Q: What does PBEsol on HSE06 bands with spin–orbit coupling give for rock-salt zinc oxide (+5.4% [110]/[001] shear strain)?
A: The directionally averaged electron mobility at 300 K is 415.1 cm²/(V s).
Experimentally, unstrained ZnO (adamantine, P63mc) has an electron mobility of 200 cm²/(V s) (300 K, Hall mobility).

Q: What does LDA give for D022 niobium trialuminide?
A: The average DOS within approximately ±0.2 eV of the Fermi level is 0.160 states/eV per atom and the ⟨vF⟩ is 2.959 10⁵ m/s.

Task: estimate the r2SCAN50 result for trigonal InGa5P4As2 (P3m1, No. 156).
Answer: mean atomic volume 21.4 Å3/atom

Q: What does AM05 give for monoclinic ordered Pb2HgSe1.5Te1.5 (Cm, No. 8) (remark: doubtful: it includes the strain energy of another functional's geometry)?
A: The E_form is -0.28 eV atom⁻¹.

Q: What does GGA-PBEsol give for orthorhombic HfTaNbC3 (Imm2, No. 44) (-1.5% uniaxial strain parallel to [100])?
A: The mean atomic volume is 11.2 Å3/atom.

Q: What does evGW0@r2SCAN give for tetragonal magnesium telluride (MgTe) (P4_2/mnm, No. 136)?
A: The calculated energy gap is 4.09 eV.
Experiment gives MgTe (F-43m) a band gap of 3.5 eV (quoted in the Experimental column of Table 1).

Q: What does r²SCAN give for tetragonal BaZn3Al (I4mm, No. 107)?
A: The calculated energy gap is 0.00 eV.

Task: estimate the GGA-PBEsol result for GdGa3O6 (C2/m).
Answer: modulus of rigidity (Hill average) 59.33 GPa, modulus of elasticity (Hill average) 154.5 GPa, highest zone-center phonon frequency of the computed cell 753.8 cm^-1, largest single-site spin moment (m_max) 6.847 μB, Poisson's ratio (Hill) 0.302 and aggregate compressional wave velocity VP 5.830 km s⁻¹

Q: What does GGA-PBEsol give for V5Ge (Cmmm) (at 10 GPa) (remark: without LO-TO splitting)?
A: The top zone-centre optical mode is 356 cm^-1.

Task: estimate the GGA-PBEsol result for tetragonal BeAg2SnS4 (I-42m, No. 121) (remark: without LO-TO splitting).
Answer: top zone-centre optical mode 556 cm^-1

Q: What does rVV10 give for monoclinic WPt2Se4Te2 (C2/m, No. 12)?
A: The average DOS within approximately ±0.2 eV of the Fermi level is 0.825 states/eV per atom, the modulus of rigidity (Hill average) is 20.17 GPa, the modulus of elasticity (Hill average) is 53.11 GPa and the Poisson's ratio (Hill) is 0.317.

Task: estimate the GGA-PBEsol result for Zn3In2O6 (R3m) (+3% biaxial strain in the (0001) plane).
Answer: energy difference ΔE with respect to the unstrained lattice 18.22 meV atom⁻¹ and mean in-plane normal stress in the tension-positive convention 7.180 GPa

Task: estimate the optB88-vdW result for rhombohedral Cu3VS3Te (R3m, No. 160).
Answer: me* 1.69 m_0

Task: estimate the TM result for tetragonal CaMg2Al2 (I4/mmm, No. 139).
Answer: E_form -0.06 eV atom⁻¹

Task: estimate the r2SCAN+rVV10 result for monoclinic MgPb3Sn2Te6 (C2/m, No. 12) (under 2 GPa).
Answer: mean atomic volume 30.8 Å3/atom

Q: What does r²SCAN give for cubic La3SnO (Pm-3m, No. 221) (+0.8% (001) biaxial strain)?
A: The softest optical mode frequency at q = 0 (negative if unstable) is 92.67 cm^-1.

Q: What does GGA-PBEsol give for monoclinic ordered Sc2P0.5As0.5Bi (P2/m, No. 10)?
A: The average DOS within approximately ±0.2 eV of the Fermi level is 0.384 states/eV per atom.

Task: estimate the r2SCAN+D3(BJ) result for Li2MgCl4 (Cmmm).
Answer: εs 7.9

Q: What does HSE give for pyrite-type tin dioxide (+1% uniaxial strain parallel to [111])?
A: The mean atomic volume is 11.0 Å3/atom.
In experiments on unstrained SnO2 (P42/mnm), the volume is 11.92 Å³/atom (diffraction).

Q: What does HSE give for monoclinic Sn4AsI3Br2 (C2/m, No. 12)?
A: The calculated energy gap is 0.75 eV.

Task: estimate the WC result for monoclinic ordered Li2Te0.5Se0.5S2 (C2/m, No. 12) (remark: doubtful: it includes the strain energy of another functional's geometry).
Answer: E_form -0.73 eV atom⁻¹

Q: What does HSE give for rhombohedral HfZrCSe (R3m, No. 160)?
A: The calculated energy gap is 0.00 eV.

Q: What does r²SCAN give for orthorhombic LaAg2Au2 (Immm, No. 71) (remark: doubtful: the cell and its end members may not have kept one structure)?
A: The E_mix (ref. LaAu4 and LaAg4, both I4/mmm) is -47.24 meV atom⁻¹.

Task: estimate the SevenNet-0 (machine-learned potential) result for WCu5 (R32).
Answer: modulus of rigidity (Hill average) 22.64 GPa, modulus of elasticity (Hill average) 64.89 GPa, elastic tensor component C11 209.8 GPa, elastic tensor component C12 182.8 GPa, elastic tensor component C13 109.3 GPa and elastic tensor component C33 236.7 GPa

Task: estimate the r²SCAN result for monoclinic scandium(III) sulfide (Sc2S3) (C2/c, No. 15).
Answer: mean atomic volume 21.3 Å3/atom

Q: What does GGA-PBEsol give for MgZn2Se3 (I-4m2) (-3% biaxial strain in the (001) plane)?
A: The mean atomic volume is 23.0 Å3/atom.

Task: estimate the r²SCAN result for rhombohedral Ca2BiBr (R-3m, No. 166) (-1% uniaxial strain parallel to [0001]).
Answer: softest optical mode frequency at q = 0 (negative if unstable) 42.42 cm^-1

Q: What does SevenNet-0 (machine-learned potential) give for tetragonal Y3RuAu2 (P4/mmm, No. 123)?
A: The modulus of rigidity (Hill average) is 22.35 GPa, the modulus of elasticity (Hill average) is 62.38 GPa, the elastic tensor component C11 is 131.7 GPa, the elastic tensor component C12 is 84.22 GPa, the elastic tensor component C13 is 84.46 GPa and the elastic tensor component C33 is 127.7 GPa.

Q: What does HSE give for rhombohedral CrAlCl6 (R-3, No. 148)?
A: The largest single-site spin moment (m_max) is 2.890 μB.

Task: estimate the LDA result for rhombohedral LaBiGa2O6 (R3, No. 146).
Answer: calculated energy gap 2.99 eV

Task: estimate the PET-OMAD-S (machine-learned potential) result for monoclinic HgGa2PbCl4 (C2/m, No. 12).
Answer: mean atomic volume 26.3 Å3/atom

Task: estimate the HSE result for Gd3Na2InS6 (C2/m) (remark: without LO-TO splitting).
Answer: top zone-centre optical mode 263 cm^-1